DFT results

According to r²SCAN+rVV10, CsNaMoS4 (P21/m) has a mean Bader charge (Cs) of 0.84 e, a mean Bader charge (Na) of 0.88 e, a mean Bader charge (Mo) of 1.61 e and a mean Bader charge (S) of -0.83 e.
At the r²SCAN+rVV10 level, NaLiAg2Cl4 (Pmn2_1, #31) shows an electron mass (along c) of 0.32 m_e, an electron mass (along b) of 0.32 m_e and an electron mass (along a) of 0.33 m_e.
According to r2SCAN, recoil-free γ-ray resonance absorption by ruthenium-99 in ZrRuSn (P4/nmm, #129) has an isomer shift against Ru metal (Ru) of -0.35 mm/s, a quadrupole coupling (Ru) of -0.37 mm/s, a field gradient Vzz (Ru) of -4.76 ×10²¹ V/m² and a field gradient's asymmetry (Ru) of 0.00.
At the r2SCAN level, LaCuPb (P6_3/mmc, #194) shows a permittivity at 633 nm (ε1) of 1.9 and a permittivity at 633 nm (ε2) of 14.
According to r²SCAN+rVV10, RaAg2SnS4 (I222, #23) has an energy above hull of 0.0 meV/atom, a cohesive energy of 3.88 eV/atom, a density of 5.57 g/cm³ and a formation energy with spin-orbit coupling of -0.906 eV/atom.
At the r2SCAN level, TiNbFe4 (F-43m, #216) shows an elastic constant (C11) of 260 GPa, an elastic constant (C12) of 107 GPa and an elastic constant (C44) of 108 GPa.
According to r2SCAN, Dy2Au2Sn (P42/mnm) has a volume of 23.1 Å³/atom.
According to r2SCAN, LaZn2AsN (Cmcm) has an interband ε2 (3 eV) of 9.6 and an interband ε2 (5 eV) of 9.1.
At the r²SCAN+U shifted to the HSE06 gap level, CaAcCr2O8 (I-4m2) shows a refractive index at long wavelengths of 2.18, an electronic permittivity of 4.74, a birefringence at long wavelengths of 0.038, a birefringence at 589 nm of 0.902, an onset of direct absorption at 1 per μm of 1.71 eV and a calculated onset above band gap of 0.03 eV.
According to r2SCAN, Y2IrPt3Ga4 (P-4m2, #115) has a states at Fermi level with spin-orbit coupling of 0.52 per eV per atom.
According to r2SCAN, Na2BaCd2Sn2 (R-3m, #166) has an absorption of a small sphere in water (400 to 700 nm) of 12 μm²/μm³ and an absorption of a small sphere in water (700 to 1350 nm) of 3.8 μm²/μm³.
At the r2SCAN level, Ti6Ni5Rh (C2/m, #12) shows a net moment of 0.17 μB/atom.
At the HSE06 level, Zn3Co2Al4O12 (C2/m, #12) shows a calculated band gap of 4.41 eV.
According to r²SCAN+rVV10, ordered RbBr0.25Cl0.75 (Cmmm, #65) has a calculated least direct gap of 5.17 eV.
According to r2SCAN, BaZn2Ga (R-3m, #166) has an electrons per atom (filled shells, Ba 5p) of 6.0, a band centre from the Fermi level (filled shells, Ba 5p) of -14.08 eV, an electrons per atom (filled shells, Zn 3d) of 10, a band centre from the Fermi level (filled shells, Zn 3d) of -7.68 eV, an electrons per atom (filled shells, Ga 4s) of 1.6 and a band centre from the Fermi level (filled shells, Ga 4s) of -6.68 eV.
According to r2SCAN, La2MgAg2 (P4/mbm, #127) has an elastic constant (C11) of 63.0 GPa, an elastic constant (C12) of 42.9 GPa, an elastic constant (C13) of 47.9 GPa, an elastic constant (C33) of 63.9 GPa, an elastic constant (C44) of 21.5 GPa and an elastic constant (C66) of 18.5 GPa.
At the r2SCAN level, BaPdZn3 (Pm-3m) shows a permittivity at 633 nm (ε1) of 11 and a permittivity at 633 nm (ε2) of 14.
According to r2SCAN, Y2RuZn (P4/mmm) has a resistivity times mean free path along worst axis of 11.8 ×10⁻¹⁶ Ω m².
At the r2SCAN level, Ba2Ag7In (P-4m2, #115) shows a plasma frequency of 4.24 eV, a rms Fermi velocity of 6.97 ×10⁵ m/s, a resistivity times mean free path of 20.0 ×10⁻¹⁶ Ω m², a lowest plasma frequency of 3.62 eV, a highest plasma frequency of 4.51 eV and a resistivity times mean free path along best axis of 17.6 ×10⁻¹⁶ Ω m².
According to r²SCAN+rVV10, CsCuHgSe2 (Cmme, #67) has an energy of formation of -0.62 eV/atom.
According to r2SCAN, Y2Ag3BiSe6 (C2/m) has a shear modulus of 17.8 GPa, a Young's modulus of 48.7 GPa, a Poisson ratio of 0.37, a density of 6.71 g/cm³, a hydrostatic bulk modulus of 59.9 GPa and a universal anisotropy index of 1.3.
At the r2SCAN level, SrNi2As2 (I4/mmm) (remark: metallic, and in good metals electrons carry most of the heat) shows a bulk over shear modulus of 2.02, a longitudinal sound speed of 4.11 km/s, a transverse sound speed of 2.25 km/s, a mean sound speed of 2.50 km/s, a Debye temperature of 283 K and a minimum lattice thermal conductivity of 0.69 W/(m K). In experiments on it, the Debye temperature is 244 K (ThCr2Si2-type tetragonal, single crystal, calorimetric, specific heat).
At the r²SCAN+rVV10 level, CsScTe2 (R-3m, #166) shows an energy of formation of -1.48 eV/atom.
At the r2SCAN level, CoNi5Rh2 (I4/mmm) shows a magnetisation of 0.97 T and a spin polarisation at Fermi level of -64 %.